[the study of adsorption in BEEF-vdW (on RPBE's structures)] half-Heusler MgCuBi (F-43m), (110) surface: BEEF-vdW ensemble uncertainty in the H adsorption energy = 0.08 eV, BEEF-vdW ensemble standard deviation of the CH3 adsorption energy = 0.12 eV, BEEF-vdW ensemble uncertainty in the adsorption energy difference between H and CH3 = 0.07 eV
[r2SCAN] (20-1)-oriented Pd5Te2 surface (C2/m, monoclinic): work function Φ = 4.8 eV
[r2SCAN] Rh7Ti (Fm-3m, cubic): average energy of a set of vacancies = 2.06 eV
[r2SCAN] Hf3N4Y (P63/mmc, hexagonal): K0 = 243 GPa
[a hybrid's calculation of manganese's light (HSE06 ΔSCF on r2SCAN+U's structure, scaled to measurement)] CdS3Zn2 (Cc, monoclinic), ion: Mn2+, site: Zn: emission energy Eem of Mn²⁺ = 2.112 eV
[r2SCAN] As15NiZr16 (Im-3m, cubic): K0 = 125 GPa
[a fit to the RPA's screening (on r2SCAN's bands)] lanthanum rhodate (Pnma, orthorhombic): range-separation parameter of the model dielectric function = 1.43 Å⁻¹
[r2SCAN+rVV10] Y6MnBi2 (P-62m): E_form = -0.6 eV per atom
[r2SCAN+rVV10] InPrTe2 (R-3m, rhombohedral): K0 = 31 GPa
[r2SCAN] AlCu11Y (C2/m, monoclinic): K0 = 135 GPa
[r2SCAN] Mn4FeGe3 (P-31m), (0001) surface: H adsorption energy (r2SCAN) = -0.53 eV, S adsorption energy (r2SCAN) = -1.40 eV, E_ads(H) − E_ads(S) (r2SCAN) = 0.87 eV
[the study of adsorption in HSE06+D4 (starting from r2SCAN+rVV10's structures)] (100)-oriented CdMg2Se2Te surface (Imm2, orthorhombic), slab: large: adsorption energy E_ads of CO calculated using HSE06 with the D4 dispersion correction = -0.55 eV
[r2SCAN] (110)-oriented Ga2GeMgN4 surface (Pmn21, orthorhombic) (remark: about 0.6 eV more on a face of like energy): electron affinity (semilocal DFT) = 2.68 eV, ionisation energy I at the semilocal level = 5.48 eV
[r2SCAN] AgCa4In12 (Im-3m, cubic): average energy of a set of vacancies = 0.45 eV
[r2SCAN+rVV10] Fe2(C2H10N2)(SO4)2F2·2H2O (P-1, triclinic): magnetic moment per atom = 0.0 μ_B/atom
[r2SCAN] BN4Zr5 (C2/m, monoclinic), slab: large: H adsorption energy (r2SCAN) = -0.50 eV, OH adsorption energy (r2SCAN) = -1.696 eV, E_ads(H) − E_ads(OH) (r²SCAN) = 1.20 eV